Pb2SSe (space group C2/m), -1% (001) biaxial strain by HSE12s => theoretical band gap 0.5 eV; vs experiment: unstrained PbS0.5Se0.5 (alloy, Fm-3m): band gap 0.33 eV (300 K)